{"formula": "NaTmSe2", "sg": "R-3m, no. 166", "xc": "SevenNet-l3i5 (machine-learned potential)", "volume per atom [Å^3/atom]": 25.5}
{"formula": "InGaS3", "sg": "P6_1, no. 169", "case": "-4.5% uniaxial strain along [0001], other dimensions held", "xc": "r²SCAN", "effective mass of electrons [m₀]": 0.25}
{"formula": "MoMn2B4", "sg": "Immm", "xc": "GGA-PBEsol", "average DOS within approximately ±0.2 eV of the Fermi level [states/eV per atom]": 0.346, "spin polarisation in the vicinity of the Fermi level [%]": -37.45, "highest spin magnetic moment among all atomic sites [Bohr magnetons]": 1.711}
{"formula": "NaCl-type LaS", "case": "on the lattice of ThS", "xc": "r²SCAN", "Poisson's ratio (Hill)": 0.324, "v_L (polycrystal) [km s⁻¹]": 5.536, "v_t (polycrystal) [km s⁻¹]": 2.826, "Debye temperature derived from elastic moduli [K]": 329.3, "lab value": "unstrained LaS (Fm-3m): Debye temperature 276 K (calorimetric, low-temperature specific heat)"}
{"formula": "V5Ru3", "sg": "P4/mmm, no. 123", "xc": "LDA", "average DOS within approximately ±0.2 eV of the Fermi level [states/eV per atom]": 1.107}
{"formula": "InAl5NAs5", "sg": "Pmm2", "xc": "GGA-PBEsol", "remark": "doubtful", "static ε_r": 14.6}
{"formula": "InAl2N2P", "sg": "P3m1", "xc": "HSE", "remark": "doubtful: it includes the strain energy of another functional's geometry", "ΔH_f [eV/atom]": -0.49}
{"formula": "EuZnIn", "sg": "Imm2, no. 44", "case": "+1.6% biaxial strain in the (001) plane", "xc": "r²SCAN", "net magnetization [Bohr magnetons per atom]": 2.39, "lab value": "unstrained EuZnIn (alloy, Imma): saturation moment per atom 2.333 μB (in a saturating field, 5 K, magnetisation)"}
{"formula": "CuGaCl4", "sg": "I-4, no. 82", "xc": "r²SCAN", "remark": "without LO-TO splitting", "top zone-centre optical mode [1/cm]": 358}
{"formula": "Pt2CoNiGe2", "sg": "P-4m2, no. 115", "case": "on the lattice of Pt2NiPdGe2", "xc": "GGA-PBEsol", "average DOS within approximately ±0.2 eV of the Fermi level [states/eV per atom]": 0.496}
{"formula": "Sr2La2CuAgO8", "sg": "Amm2, no. 38", "xc": "r²SCAN", "ΔH_f [eV/atom]": -2.38}
{"formula": "Ga8B4AsPSb10", "sg": "Cm", "xc": "GGA-PBEsol", "volume per atom [Å^3/atom]": 23.6}
{"formula": "Zr5C4O", "sg": "R-3m, no. 166", "xc": "GGA-PBEsol", "elastic tensor component C33 [GPa]": 396.1, "elastic tensor component C44 [GPa]": 154.3, "Poisson's ratio (Hill)": 0.221, "v_L (polycrystal) [km s⁻¹]": 7.924, "v_t (polycrystal) [km s⁻¹]": 4.742, "Debye temperature derived from elastic moduli [K]": 671.2}
{"formula": "LaCoNiGa5", "sg": "C2/c, no. 15", "xc": "r²SCAN", "ΔH_f [eV/atom]": -0.50}
{"formula": "PbZn4S5", "sg": "I-4m2, no. 119", "xc": "HSE", "calculated E_g (direct) [eV]": 2.419}
{"formula": "TiZr3SSe7", "sg": "P3m1, no. 156", "case": "+3.6% biaxial strain in the (0001) plane, other dimensions held", "xc": "r²SCAN", "calculated E_g (direct) [eV]": 0.444}
{"formula": "TaPd", "sg": "P4/nmm, no. 129", "xc": "LAK", "average DOS within approximately ±0.2 eV of the Fermi level [states/eV per atom]": 0.442, "⟨v_F⟩ [10⁵ m/s]": 5.143}
{"formula": "Zr2CuAl", "sg": "P4/mmm, no. 123", "xc": "GGA-PBEsol", "remark": "without LO-TO splitting", "top zone-centre optical mode [1/cm]": 297}
{"formula": "NbMo4Co", "sg": "F-43m, no. 216", "case": "on the lattice of NbFe4Co", "xc": "r²SCAN", "bulk modulus B_0 [GPa]": 525}
{"formula": "Sc4SiGeS2", "sg": "Cmmm", "xc": "GGA-PBEsol", "calculated VBM–CBM gap [eV]": 0.00}
{"formula": "C12H6N2O2S", "sg": "P2_1/c, no. 14", "case": "at 4 GPa", "xc": "PBE0", "calculated VBM–CBM gap [eV]": 3.30}
{"formula": "Sc2AsSb", "sg": "Imma, no. 74", "xc": "MACE-MPA-0 (machine-learned potential)", "ΔH_f [eV/atom]": -1.11}
{"formula": "Nb3Pt2", "sg": "P6_3/mmc, no. 194", "xc": "vdW-DF-C09", "average DOS within approximately ±0.2 eV of the Fermi level [states/eV per atom]": 0.913}
{"formula": "2H-ZnSe", "case": "+3% uniaxial strain along [11-20]", "xc": "HSE", "lattice parameter a [Å]": 4.021, "c [Å]": 6.568, "density [g/cm^3]": 5.108, "nearest-neighbor distance averaged over all atoms [Å]": 2.468, "shortest center-to-vertex distance in the Se coordination polyhedron [Å]": 2.468, "maximum distance from Se to its first-shell neighbors [Å]": 2.489, "lab value": "unstrained ZnSe (wurtzite, P63mc): a = 3.996, c = 6.55 Å, density 5.26 g/cm³ (300 K)"}